Computed values

Formula & Space group & expt. & Theory & Energy of formation [eV/atom] \\
\hline
CrMnRuSi & I-4m2 & - & DFT-r2SCAN & -0.30 \\
Cu2MnIn & Fm-3m & - & MS2 & -0.02 \\
TiMn & Fd-3m & - & DFT-r2SCAN & -0.11 \\
Rb6ReP4 & P63mc & - & r2SCAN+rVV10 & -0.47 \\
cubic Laves phase HfV2 & - & - & B3LYP & -0.07 \\
Cs9GaO4 & I4/mcm & - & r2SCAN+rVV10 & -1.20 \\
CoAlF5 & Immm & - & r2SCAN+U & -3.19 \\
C31H24N9O & P1 & - & r2SCAN+rVV10 & 0.10 \\
titanium silicon carbide MAX phase & - & - & r2SCAN0 & -0.96 \\
erbium chloride (ErCl3) & C2/m & formation enthalpy -998.7 kJ/mol, or -2.588 eV/atom (298 K) & r2SCAN0 & -2.69 \\
Sr4SnP & P4/mmm & - & DFT-r2SCAN & -0.85 \\
Ca8ZnIn2 & Immm & - & DFT-r2SCAN & -0.24 \\
Y2CoFeO6 & C2/m & - & r2SCAN+U & -2.68 \\
sodium hexatitanate (Na2Ti6O13) & C2/m & formation enthalpy -6320 kJ/mol (powder, 298.15 K, hydrofluoric acid solution calorimetry) & r2SCAN0 & -3.21 \\
Ba6AgBi2I3 & C2/m & - & r2SCAN+rVV10 & -1.33 \\
Sm2Co5Ga2 & R-3m & - & DFT-r2SCAN & -0.21 \\